Simulation summary

Q: What does PET-MAD-S 1.6 (machine-learned potential) give for In4NPAs2 in P3m1, #156?
A: The mean atomic volume is 24.2 Å³ per atom.

Task: estimate the HSE06+D3 result for Te2Se in R3m (+1.2% biaxial strain in the (0001) plane).
Answer: length of lattice vector a 4.085 Å, unit cell dimension c 19.42 Å, theoretical density 5.932 g/cm3, average nearest-neighbor distance 2.876 Å, minimum first-shell distance around Te 2.822 Å and first-shell Te bond distance (max.) 2.985 Å

Task: estimate the MACE-MPA-0 (machine-learned potential) result for Ni4PtFe2Mn in P4/mmm, #123 (remark: without LO-TO splitting).
Answer: ω_max(Γ) 257 cm⁻¹

Task: estimate the hybrid DFT (HSE06) result for Ga2STe2 in Imm2 (-1.5% biaxial strain in the (100) plane).
Answer: calculated minimum direct band gap 2.292 eV, E_strained − E_unstrained 3.418 meV atom⁻¹ and average in-plane normal stress (+ tensile, − compressive) -1.138 GPa

Task: estimate the LDA (VWN) result for PtCo2W in I-4m2, #119 (spins ferromagnetic).
Answer: total magnetic moment per atom 0.29 μB per atom

Q: What does DFT-LDA give for AlGa3InSb5 in Cm, #8 (+1.5% uniaxial strain along [1-100])?
A: The E_strained − E_unstrained is 1.520 meV atom⁻¹ and the σ (uniaxial, tension positive) is 1.139 GPa.

Task: estimate the DFT (r2SCAN) result for Al4Ga8AsPSb10 in Cm, #8.
Answer: near-Fermi-level density of states (DOS, window half-width ≈ 0.4 eV) 0.049 states/eV per atom

Q: What does DFT-LDA give for Au2PtIn3 in P4/mmm, #123?
A: The lowest q = 0 optical phonon frequency ν_opt (minus sign if imaginary) is 44.86 cm⁻¹.

Task: estimate the PBEsol+SOC result for WNiCoCu in F-43m (on the lattice of WRhCoCu) (remark: doubtful).
Answer: total magnetic moment per atom 0.27 μB per atom

Task: estimate the HSE12s result for MnFe2CoNi in Fmm2 (+2% uniaxial strain along [010]).
Answer: calculated band gap 0.00 eV

Q: What does r²SCAN+D3(BJ) give for C22H14N2O2S in C2/c, #15 (+0.8% biaxial strain in the (100) plane)?
A: The length of lattice vector a is 19.05 Å, the lattice parameter b is 11.00 Å, the unit cell dimension c is 8.481 Å, the theoretical density is 1.444 g/cm3, the average nearest-neighbor distance is 1.175 Å and the minimum first-shell distance around O is 1.434 Å.
In experiments on C22H14N2O2S (C2/c), a = 19.249, b = 11.102, c = 8.547 Å (single crystal, 293.1 K, single-crystal X-ray diffraction, on the paper's own axes).

Task: estimate the DFT (PBEsol) result for AuScSr2O6 in Fm-3m, #225 (at 3 GPa).
Answer: mean atomic volume 12.5 Å³ per atom

Task: estimate the DFT (r2SCAN) result for B2 AlIr in Pm-3m, #221.
Answer: near-Fermi-level density of states (DOS, window half-width ≈ 0.2 eV) 0.216 states/eV per atom, Voigt–Reuss–Hill shear modulus 110.1 GPa, E_VRH 288.2 GPa, elastic modulus C11 351.5 GPa, elastic modulus C12 201.9 GPa and elastic modulus C44 142.7 GPa

Q: What does hybrid DFT (HSE06) give for Nb4Cr in I4/m, #87?
A: The near-Fermi-level density of states (DOS, window half-width ≈ 0.2 eV) is 1.015 states/eV per atom.

Q: What does DFT (PBEsol) give for Ag6TaMg in P4/mmm, #123 (on the lattice of MgTaPd6)?
A: The near-Fermi-level density of states (DOS, window half-width ≈ 0.2 eV) is 0.605 states/eV per atom.

Task: estimate the DFT (r2SCAN) result for TaMgO2 in C2/m, #12.
Answer: mean atomic volume 10.0 Å³ per atom

Task: estimate the DFT (r2SCAN) result for Au2Te2Se in C2/m, #12 (remark: doubtful: the cells may differ in a second way, such as a distortion that only some of them made, so their differences needn't come from the stated change).
Answer: E_form 0.00 eV atom⁻¹

Task: estimate the DFT-LDA result for CrRu4 in I4/m (remark: doubtful: it includes the strain energy of another functional's geometry).
Answer: E_form 0.14 eV atom⁻¹

Q: What does r²SCAN+D4 give for Na2Cs3Cl3IBr in I-4m2, #119?
A: The calculated band gap is 3.89 eV.

Q: What does DFT (PBEsol) give for ZrGd3O in P-4m2, #115?
A: The length of lattice vector a is 4.800 Å, the unit cell dimension c is 4.790 Å, the theoretical density is 8.710 g/cm3 and the average nearest-neighbor distance is 2.595 Å.

Q: What does DFT (r2SCAN) give for MnNiCa3O6 in R-3c, #167 (-2.4% biaxial strain in the (11-20) plane) (remark: not the ground state)?
A: The total magnetic moment per atom is 0.45 μB per atom.

Q: What does PBEsol+SOC give for L12 TiCo3 in Pm-3m?
A: The near-Fermi-level density of states (DOS, window half-width ≈ 0.2 eV) is 1.344 states/eV per atom, the max. atomic spin moment ms is 0.958 μ_B and the maximum on-site orbital magnetic moment (absolute value) is 0.051 μ_B.

Task: estimate the hybrid DFT (HSE06) result for CuAgBaSe2 in Cmme, #67 (remark: doubtful: the cell is unstable against strain in DFT).
Answer: Voigt–Reuss–Hill shear modulus 16.41 GPa, E_VRH 43.98 GPa, Hill-averaged Poisson ratio 0.340, longitudinal wave speed cL in a polycrystal 3.283 km/s, transverse elastic wave velocity in the polycrystal 1.616 km/s and θD from elastic constants 185.6 K

Q: What does DFT-LDA give for Au2PdMg4 in R-3m, #166 (remark: doubtful: it includes the strain energy of another functional's geometry)?
A: The E_form is -0.62 eV atom⁻¹.

Q: What does DFT (PBEsol) give for Li3TaO4 in Pmn21 (at 5 GPa)?
A: The me* is 1.02 m_e.

Task: estimate the vdW-DF2 result for BiTlKH in P3m1, #156.
Answer: elastic modulus C44 7.32 GPa, Hill-averaged Poisson ratio 0.275, longitudinal wave speed cL in a polycrystal 2.077 km/s, transverse elastic wave velocity in the polycrystal 1.158 km/s and θD from elastic constants 118.7 K

Q: What does DFT (PBEsol) give for InRbP in C2/m, #12 (remark: without LO-TO splitting)?
A: The ω_max(Γ) is 265 cm⁻¹.

Task: estimate the DFT-LDA result for Co2AlNb in Amm2, #38.
Answer: near-Fermi-level density of states (DOS, window half-width ≈ 0.2 eV) 0.822 states/eV per atom and max. atomic spin moment ms 0.000 μ_B
In experiments on Co2AlNb (Fm-3m), the ordered moment is 0.67 μB (for Co).

Q: What does DFT (r2SCAN) give for α-UH2O4?
A: The static εr is 9.4.

Q: What does GW (G0W0 from HSE06) give for CdPb2S2Se in Imm2, #44 (+2.25% shear strain between [001] and [100])?
A: The calculated minimum direct band gap is 1.804 eV.

Task: estimate the MACE-MPA-0+D3(BJ) (machine-learned potential) result for ordered AlP0.875As0.125 in Fmm2, #42 (remark: without LO-TO splitting).
Answer: ω_max(Γ) 440 cm⁻¹

Q: What does DFT (r2SCAN) give for PdRhV6 in Pm-3, #200?
A: The calculated band gap is 0.00 eV.